formula & space group & system & functional & remark & result & observed \\
\hline
PtBi$_2$Se & R-3m & - & r2SCAN & - & DOS within ~0.2 eV of E$_F$ 0.484 states/eV per atom; mean magnitude of the group velocity on the Fermi surface 9.368 10⁵ m/s & - \\
Mg$_4$Ir$_2$GeSi & P-6m2 & germanium-site bismuth (BiGe), 1 in 4 & rev-vdW-DF2 & doubtful: it includes the strain energy of another functional's geometry & ΔE$_{sub}$ 1.94 eV & - \\
TiV5 & Cmmm & (100) surface, 8.6 Å film & HSE03 & - & calculated bandgap 0.00 eV & - \\
La$_2$Ru$_2$Ir$_2$As$_3$P & C2 & - & PBEsol & - & heat of formation -0.83 eV per atom & - \\
HgVO$_3$ & P-1 & ultrathin sheet, 1 layer & rVV10 & - & CBM depth below vacuum 5.72 eV & - \\
CaSnO$_3$ & R-3 & - & HSE06 & - & calculated bandgap 4.85 eV & band gap 4.4 eV (powder, optical absorption) \\
Ti3Ta2NbRu6 & I4/mmm & neutral Ru vacancy (next to 2 Nb, 2 Ta and 4 Ti), 24-atom cell, from the pure elements & r2SCAN+SOC & doubtful: it includes the strain energy of another functional's geometry & E$_{form}$ 1.67 eV & - \\
Hg$_2$SiS$_4$ & I-42m & - & LDA & - & conduction-band effective mass 0.17 m₀ & - \\
RaI$_2$Br$_2$ & P1 & - & SCAN+rVV10 & doubtful: it includes the strain energy of another functional's geometry & ΔE$_{mix}$ vs. P-1 RaI$_4$ and P-1 RaBr$_4$ -10.16 meV per atom & - \\
NiZn2Al6 & P-62m & (10-10) surface, 6.0 Å film & PBEsol & - & surface energy 1.05 J/m2 & - \\
La$_2$AsSe & P4/mmm & selenium-site phosphorus (PSe), 1 in 8 & r2SCAN & - & unit cell dimension a 4.349 Å; cell length c 6.143 Å; mean dopant–neighbour distance over the 6 closest atoms 2.988 Å; volumetric strain based on volume per atom -0.026 % & - \\
Ge$_2$SSe$_3$ & Cm & selenium-site tellurium (TeSe) (site 3 of 3), 5.56% Te & DD-RSH-CAM+SOC & - & calculated width of the largest electronic gap close to E$_F$ 2.454 eV; calculated highest occupied to lowest unoccupied eigenvalue gap 2.454 eV & - \\